Calculated properties

MS0 run on tiemannite (HgSe) finished: volume per atom = 29.2 Å3/atom; vs measured: volume = 28.15 Å³/atom (diffraction)